[r2SCAN meta-GGA] Ca2In [Pnma, No. 62]: electrical resistivity along the a axis at 300 K = 84 μΩ-cm, b-axis resistivity at 300 K = 110 μΩ-cm, c-axis resistivity at 300 K = 170 μΩ-cm
[r2SCAN and r2SCAN+rVV10] Li2C6H4O8S2·2H2O [P-1, No. 2]: ε∞ = 2.64, ε_ionic = 1.81, n = 1.63, optical anisotropy Δn = 0.242, below-gap reflectance = 0.057, αel = 22.7 Å³ per formula unit
[r2SCAN meta-GGA] Na2Tm2B2TeO10 [P21/c, No. 14]: band center of the strongest IR absorption = 1381 1/cm, highest infrared intensity among the vibrational modes = 2876 km/mol, total IR intensity = 12445 km/mol, ωLO,max = 1469 1/cm
[r2SCAN meta-GGA] Sr2YNbO6 [Pn-3, No. 201]: volume per atom = 14.2 A^3/atom [experiment: Sr2YNbO6 (P21/c): volume 14.05 Å³/atom (293 K, diffraction)]